| Compound | Symmetry | System | Method | Result | measured |
|---|---|---|---|---|---|
| cubic TaMn2Ga | Fm-3m | - | WC | density of states within about 0.2 eV of the Fermi level 0.900 states/eV per atom; mean Fermi velocity 1.845 10⁵ m/s; spin polarisation near the Fermi level -92.94 %; largest spin moment on one atom 1.210 μB | - |
| tetragonal VPO5 | P4/nmm | initialized in the P4/nmm phase | DFT-PBEsol | volume 12.0 Å³ per atom | VPO5 (Pnma): volume = 11.87 Å³/atom (diffraction) |
| Pb4SnSe2Te3 | R-3m | - | DFT-r2SCAN | lattice constant a 4.498 Å; lattice constant c 55.05 Å; density 7.686 g/cm³; mean distance to the nearest neighbour 3.163 Å | - |
| orthorhombic NbAu3 | Pmmn | - | optB88-vdW | density of states within about 0.2 eV of the Fermi level 0.405 states/eV per atom | - |
| rhombohedral Rh3Co2 | R-3m | - | MACE-MPA-0 (machine-learned potential) | volume 13.2 Å³ per atom | - |
| Ge2H6O2S | Cmcm | -1.5% uniaxial strain along [010] | r2SCAN+D3(BJ) | volume 13.8 Å³ per atom | - |
| monoclinic C6N6O3 | P21 | ε_biax = +2.25% in the (001) plane | r2SCAN+rVV10 | energy relative to the unstrained cell 0.571 meV/atom; mean in-plane stress, positive in tension 0.254 GPa | - |
| tetragonal Ca2Ti2O5 | P4/mmm | constrained to the Sr2Ti2O5 lattice | DFT-HSE06 | calculated band gap 0.00 eV | - |